Simulation summary

Compound	Space group	Case	experiment	Functional	Remark	Result
lanthanum tristannide (LaSn3)	Cmcm, orthorhombic	-	-	DFT (LDA)	-	density 7.46 g/cm³; energy above competing phases 57 meV/atom; states at Fermi level 0.37 per eV per atom
NbSbO4	C2/c	-	NbSbO4 (Pna21): volume = 13.47 Å³/atom (diffraction)	DFT-r2SCAN	-	volume 13 Å³ per atom
N2O5Zr4	Cc, monoclinic	(011) face	-	DFT-r2SCAN	-	surface energy 1.5 J/m²
Al7N5O3	R3m, rhombohedral	(0001) face	-	DFT-r2SCAN	may be polar	surface energy 2.3 J/m²
Co2NiB	Pnma	-	-	DFT-r2SCAN	-	largest atomic moment 1.56 μB; magnetisation 1.03 T; size of the spin polarisation at Fermi level 59 %; lead of parallel spins over the best other order 15 meV per magnetic atom
ClFO3	R3m, rhombohedral	(13-41) face	-	r²SCAN+rVV10	-	surface energy 0.1 J/m²
KMg4O12P3	Pnnm, orthorhombic	-	-	DFT-r2SCAN	without LO-TO splitting	highest zone-center phonon 1209 cm⁻¹
Al3Zr5	I4/mcm, tetragonal	-	-	DFT-r2SCAN	-	bulk modulus 107 GPa
FMg3N3Ta	Pm-3m, cubic	-	-	DFT-r2SCAN	-	least plasma energy over polarisations 4.88 eV; ratio of the second-greatest to the greatest of the three principal plasma energies 1; share of sunlight that a flat surface absorbs 42 %; transmittance of daylight through a film 10 nm thick 91 %; plasmonic quality −ε1/ε2 at 633 nm 0.79; reflectance at 633 nm 41 %
Ge2Mo2Nb	P4/mbm, tetragonal	-	-	DFT-r2SCAN	-	shear modulus 65 GPa; Young's modulus 176 GPa
tungsten diselenide (WSe2)	P-6m2, hexagonal	(10-13) face	-	r²SCAN+rVV10	may be polar	surface energy 1.2 J/m²
LiSbSn	P4/nmm, tetragonal	(100) face	-	DFT-r2SCAN	-	surface energy 0.3 J/m²
Rh2Si3Te3	R-3, rhombohedral	-	-	HSEsol	-	electronic permittivity 15.40; lowest optical vibration at Γ 76 cm⁻¹; highest vibration at Γ, with the longitudinal shift 445 cm⁻¹
MgZr2B4C	R-3m	-	-	DFT-r2SCAN	-	phonon-limited resistivity at 300 K 18 μΩ cm
Cs2NaVO4	P21/m	temperature: 300	-	Boltzmann equation in PET-MAD, on a structure that the potential relaxed and DFT didn't	-	mean lattice thermal conductivity at 300 K by the Boltzmann equation in a learned potential 0.82 W/(m K); lattice thermal conductivity in its best direction at 300 K by the Boltzmann equation in a learned potential 0.88 W/(m K); lattice thermal conductivity in its worst direction at 300 K by the Boltzmann equation in a learned potential 0.73 W/(m K); ratio of the best direction's lattice thermal conductivity to the worst's at 300 K by the Boltzmann equation in a learned potential 1.21; mean lattice thermal conductivity with one isotope of each element at 300 K by the Boltzmann equation in a learned potential 0.82 W/(m K); mean width of the phonons, as a share of their frequency, at 300 K by the Boltzmann equation in a learned potential 6.27 %
LaSSe	Pnma, orthorhombic	(201) face	-	DFT-r2SCAN	-	surface energy 0.5 J/m²
TlI-type silver chloride	Cmcm, orthorhombic	-	AgCl (Fm-3m): smallest direct gap = 5.15 eV (single crystal, direct transition at zone centre)	DFT-HSE06	-	calculated least direct gap 3.52 eV
HfTa2Te2	I4mm, tetragonal	(001) face	-	r²SCAN+rVV10	-	surface energy 0.2 J/m²
AlBCMgO6	R3, rhombohedral	-	-	r²SCAN+rVV10	-	magnetic moment 0.0 μB per atom
HgS	C2/c	-	HgS (α (cinnabar), P3121): formation enthalpy = -58.2 kJ/mol (298 K)	r²SCAN+rVV10	-	formation energy -0.2 eV per atom
Ba2NbO4	I4/mmm, tetragonal	-	-	DFT-r2SCAN	-	width of the clear window above the lowest plasmon 2.44 eV; width of the hyperbolic range of photon energy 0.38 eV; chroma C* 13; lightness L* 31; redness a* -1; yellowness b* -13
Au6O30Pd19Pt2	C2/m, monoclinic	-	-	r²SCAN, with independent particles	-	film's extinction coefficient k at 193 nm 1.55; film's refractive index n at 193 nm 2.02
Os3Ge4As3	Im-3m	-	-	r²SCAN+rVV10	-	formation energy -0.1 eV per atom
AlFe3Te2	P63/mmc, hexagonal	-	-	DFT-PBEsol	-	density 6.68 g/cm³; energy above competing phases 86 meV/atom; states at Fermi level 0.40 per eV per atom